DFT results

Experimentally, undoped SrSnO3 (Pnma) has a band gap of 4.1 eV. WC predicts that an Ag-for-Sr substitution in orthorhombic strontium tin oxide [Pnma, No. 62] (1 out of 8) has a computed maximum bandgap in the neighbourhood of the Fermi energy of 1.469 eV and a computed occupied-unoccupied gap of 0.170 eV.
MACE-MPA-0 (machine-learned potential) gives a neutral Cu vacancy in Ru2NiCu [P2/m] (32-atom cell, from the pure elements) a formation energy E_f of 1.51 eV.
r²SCAN predicts that an Ag-for-Au substitution (site 3 of 3) in Ca2Au4Zn3Ga [C222, No. 21] (1 out of 12) (remark: doubtful: the cells may differ in a second way, such as a distortion that only some of them made, so their differences needn't come from the stated change) has an electronic density of states near the Fermi level (within about 0.4 eV) of 0.390 states/eV per atom.
SCAN gives a neutral P vacancy defect (site 3 of 3) in GaAl5P3As3 [Pmm2, No. 25] (relative to the pure elements, supercell of 24 atoms) (remark: doubtful: it includes the strain energy of another functional's geometry) a formation energy E_f of 3.88 eV.
HSE predicts that the (100) surface of V3Ru5 [Pbam] (13.0 Å film) has an electronic density of states near the Fermi level (within about 0.2 eV) of 0.340 states/eV per atom.
GGA-PBEsol predicts that a (001)-oriented EuPtGe surface [P2_13, No. 198] (film thickness 12.9 Å) has an electronic density of states near the Fermi level (within about 0.2 eV) of 2.247 states/eV per atom, a spin polarization near the Fermi level of 79.90 % and a largest single-site spin moment (m_max) of 6.800 μB.
HSE06+D3(BJ) gives Nb8SeS3 [I4mm, No. 107] a computed band-gap energy of 0.00 eV.
r²SCAN predicts that Sr2MgNiIn6 [P-3m1] has an electronic density of states near the Fermi level (within about 0.2 eV) of 0.497 states/eV per atom.
HSE predicts that Ba3SrNb2O9 [P-3m1] has a computed band-gap energy of 4.41 eV.
r²SCAN predicts that a (10-11)-oriented AlB2-type yttrium diboride surface (film thickness 6.8 Å) has an average nearest-neighbour interatomic distance of 2.082 angstrom, a film thickness (nucleus to nucleus) of 4.819 angstrom and a shortest nearest-neighbor distance of 1.806 angstrom.
optB88-vdW predicts that the (10-11) surface of Hf3N4 [R-3m] (14.6 Å film) has an E_vac − E_CBM of 4.33 eV.
r²SCAN predicts that the (11-20) surface of LaZrNi2Ge2 [P-3m1] (8.3 Å film) has a surface energy of 1.64 J/m^2.
HSE gives a (101) slab of NbIr (roughly 9 Å in thickness, outermost Nb sites occupied by V) (remark: doubtful) a workfunction of 4.38 eV.
PET-OMat-S (machine-learned potential) gives a (10-10)-oriented Mg2Pd3Sn surface [P-3m1, No. 164] (film thickness 11.7 Å) a surface energy of 1.02 J/m^2.
HSE gives Ni6GaAl5 [Cmmm, No. 65] a computed band-gap energy of 0.00 eV.
HSE gives a (110)-oriented MnFeCoPd surface [P4mm, No. 99] (film thickness 3.8 Å) an electronic density of states near the Fermi level (within about 0.2 eV) of 0.252 states/eV per atom, a spin polarization near the Fermi level of 0.06 % and a largest single-site spin moment (m_max) of 4.187 μB.
r²SCAN gives a neutral Ga vacancy defect in FeCoGaSi [F-43m, No. 216] (cell size N_atoms = 32) a mean outward displacement of first-shell atoms from the defect site of -0.006 angstrom and a largest displacement of a host atom of 0.072 angstrom.
PET-OMAD-S (machine-learned potential) predicts that Ca5PdAg4 [P4/mmm, No. 123] has an elastic constant C44 of 24.81 GPa, a νH of 0.297, an isotropic aggregate VP of 3.711 km/s, a S-wave velocity of the polycrystalline material of 1.995 km/s and a θD from elastic constants of 231.7 K.
HSE06+D3 gives a two-dimensional structure of ZrSn2S2Se4 [C2/m, No. 12] (1-layer slab) (remark: doubtful: differences from other cells or methods may come from unequal k-meshes, smearings or other settings) a computed smallest direct gap of 1.589 eV.
LDA gives a (001)-oriented Sc2TaNbGe2 surface [P-4m2, No. 115] (film thickness 22.1 Å) a workfunction of 2.94 eV.
r²SCAN+SOC predicts that a C-for-N substitution in Ti3Ga2N [P4_132, No. 213] (1 out of 4) has a substitution energy of 2.14 eV.
r²SCAN predicts that Ti2TaSb [P4/mmm] has a ΔHf of -0.36 eV atom⁻¹.
optB86b-vdW gives a Pt-for-Bi substitution in rhombohedral BiAlO3 [R3c, No. 161] (1 out of 8) a total magnetic moment per cell of 0.999 μB and a largest single-site spin moment (m_max) of 0.552 μB.
GGA-PBEsol predicts that SnSO [P213] has a ΔHf of -0.89 eV atom⁻¹.
GGA-PBEsol gives Hf3Sc3Ru4Ga2 [I4/mmm, No. 139] an electronic density of states near the Fermi level (within about 0.4 eV) of 0.333 states/eV per atom, a Hill shear modulus of 77.52 GPa, an aggregate Young's modulus Y (VRH) of 198.6 GPa, a max. Γ phonon freq. (computed cell) of 286.2 cm-1, a Sc3Ru2Ga–Hf3Ru2Ga mixing energy (P4/mmm endmembers as reference) of -51.86 meV atom⁻¹ and a νH of 0.281.
mBEEF predicts that a neutral Ti-on-Mg antisite defect (site 2 of 2) in Mg7TiH16 [Fm-3m, No. 225] (cell size N_atoms = 24) (remark: doubtful) has a spin polarization near the Fermi level of -12.77 %.
r²SCAN gives a neutral Ga vacancy (site 2 of 3) in Ga3Al5P7As [R3m] (48-atom cell) a mean outward displacement of first-shell atoms from the defect site of -0.096 angstrom and a largest displacement of a host atom of 0.106 angstrom.
HSE predicts that Ca5Bi2O2 [P4/mmm] has a computed band-gap energy of 1.36 eV.
r²SCAN gives the (100) surface of Fe2Pt3 [Fdd2] (9.2 Å film) a net spin moment of 1.55 μ_B/atom.
r²SCAN gives Zr4Ta2Si3C2 [C2, No. 5] a ΔHf of -0.44 eV atom⁻¹.
vdW-DF3-opt1 predicts that CdZn3Se2Te2 [P3m1] has a ΔHf of -0.45 eV atom⁻¹.
r²SCAN predicts that a P-for-Se substitution (next to 3 Cu and 1 Ti) in TiCu6GeSe8 [I-4m2, No. 119] (1 out of 16) has an a-axis length of 7.821 angstrom, a unit cell dimension c of 11.03 angstrom, an average distance from the dopant site to its 4 nearest neighbors of 2.263 angstrom and a ΔV/V (per-atom volumes) of -0.857 %.